Simulation summary

tetragonal Si₃GeSn₂ in I4̄m2, #119 (+2% (001) biaxial strain) was studied in PBEsol+SOC (remark: doubtful: the gap is so narrow that the bands may be crossed or inverted), where its calculated band gap equals 0.0 eV.

Within GGA-PBEsol, orthorhombic magnesium orthogermanate (Mg₂GeO₄) in Imma, #74 is found to have a volume of 10 Å³/atom. Experimentally, Mg2GeO4 (Fd-3m) has a volume of 10.01 Å³/atom (diffraction).

tetragonal VTaMoRu in P4mm, #99 was studied in GGA-PBEsol, where its density of states within about 0.2 eV of the Fermi level equals 0.463 states/eV per atom, its mean Fermi velocity equals 3.751 10⁵ m/s, its shear modulus (Hill average) equals 108.1 GPa, its Young's modulus (Hill average) equals 284.5 GPa, its elastic constant C11 equals 448.5 GPa and its elastic constant C12 equals 160.0 GPa.

Within vdW-DF3-opt2, ZnBiP in I212121 is found to have a density of states within about 0.2 eV of the Fermi level of 0.042 states/eV per atom.

MoW3 in Immm (on the lattice of TaW3) was studied in r²SCAN, where its mean distance to the nearest neighbour equals 2.766 Å and its mean distance from the Mo site to its 8 nearest neighbours equals 2.768 Å.

C2HgN2S2 in P21/c was studied in MN12-SX, where its calculated smallest direct gap equals 3.829 eV.

Within r²SCAN, MgCdSn2As4 in I-4 is found to have a volume of 28 Å³/atom.

Within GGA-PBEsol, tetragonal Sr₂CaRuS₆ in I4/m, #87 is found to have a lowest optical phonon at the zone centre (negative if imaginary) of -75.42 cm⁻¹.

rhombohedral Al₇As₆Sb in R3m, #160 was studied in r²SCAN, where its hole mass (harmonic mean over directions) equals 0.303 m_e.

Within GGA-PBEsol, orthorhombic Nb₂MoO₈ in Cmm2, #35 is found to have a formation energy of -2.4 eV/atom.

LaAgCdP2 in P3m1 was studied in vdW-DF-cx (remark: doubtful: it includes the strain energy of another functional's geometry), where its formation energy equals -0.7 eV/atom.

rhombohedral Ba₄N₂HBr in R3̄m, #166 (+0.75% (0001) biaxial strain) was studied in r²SCAN, where its lowest optical phonon at the zone centre (negative if imaginary) equals 25.18 cm⁻¹, its mean electronic relative permittivity equals 5.402 and its long-wavelength refractive index (mean over directions) equals 2.324.

Within GGA-PBEsol, hexagonal La₂InCuSi₂ in P6̄m2, #187 (fixed La₂AgCuSi₂ cell) is found to have a density of states within about 0.2 eV of the Fermi level of 0.709 states/eV per atom, a Drude plasma energy (mean over directions) of 2.652 eV, a Drude plasma energy (in the basal plane) of 2.746 eV, a resistivity times mean free path, ρλ (mean over directions) of 20.19 10⁻¹⁶ Ω m² and a resistivity times mean free path, ρλ (in the basal plane) of 21.27 10⁻¹⁶ Ω m².

hexagonal Zr₃Cd₃Cu₂ in P6̄2m, #189 was studied in GGA-PBEsol, where its formation energy equals -0.1 eV/atom.

Within LDA, SO3 in P21/c (+1% biaxial strain in the (010) plane) is found to have a calculated smallest direct gap of 5.555 eV.

Within r2SCAN-L, CsCl-type CoFe is found to have a magnetic moment of 2.3 μB/atom. In experiments on it, the saturation moment per atom is 2.42 μB (magnetization).